First-principles data

When In2Se3 (beta' (monoclinic, layered), C2/m) is measured, the bulk modulus is 41.7 GPa (powder, synchrotron XRD in diamond anvil cell). At the r2SCAN+rVV10 level, In2Se3 (space group P21/c) shows a bulk modulus B<sub>0</sub> of 25 GPa.

At the r²SCAN level, orthorhombic Ba<sub>2</sub>Sr<sub>2</sub>Ca<sub>2</sub>H<sub>7</sub>Cl<sub>4</sub>F (space group Pccm, orthorhombic) shows a bulk modulus B<sub>0</sub> of 42 GPa.

According to r²SCAN, monoclinic Ni<sub>2</sub>Pd<sub>4</sub>GaSi<sub>5</sub> (space group P2<sub>1</sub>, monoclinic) has a bulk modulus B<sub>0</sub> of 164 GPa.

According to r²SCAN, trigonal Ti<sub>3</sub>In<sub>2</sub>C<sub>2</sub> (space group P-3m1, trigonal) has a bulk modulus B<sub>0</sub> of 133 GPa.

According to r²SCAN, trigonal Ti<sub>9</sub>O<sub>2</sub>N<sub>4</sub> (space group P-3c1, trigonal) has a bulk modulus B<sub>0</sub> of 231 GPa.

At the r²SCAN level, tetragonal LiLa<sub>2</sub>CuO<sub>2</sub>Te<sub>2</sub> (space group P-4m2, tetragonal) shows a bulk modulus B<sub>0</sub> of 65 GPa.

At the r²SCAN level, tetragonal MgPdTeO<sub>6</sub> (space group P4<sub>2</sub>nm, tetragonal) shows a bulk modulus B<sub>0</sub> of 187 GPa.

At the r²SCAN level, orthorhombic MnFe<sub>4</sub>Al (space group Pmma, orthorhombic) shows a bulk modulus B<sub>0</sub> of 130 GPa.

Experimentally, AgNO3 (Pbca) has a bulk modulus of 28.8 GPa. According to r2SCAN+rVV10, orthorhombic AgNO<sub>3</sub> has a bulk modulus B<sub>0</sub> of 44 GPa.

At the r²SCAN level, SmPt3Ge (space group P4mm) shows a bulk modulus B<sub>0</sub> of 116 GPa.

At the r²SCAN level, Co7Pt3 (space group C2/m) shows a bulk modulus B<sub>0</sub> of 212 GPa.

At the r²SCAN level, hexagonal NbRe<sub>5</sub>N<sub>3</sub> (space group P6<sub>3</sub>mc, hexagonal) shows a bulk modulus B<sub>0</sub> of 396 GPa.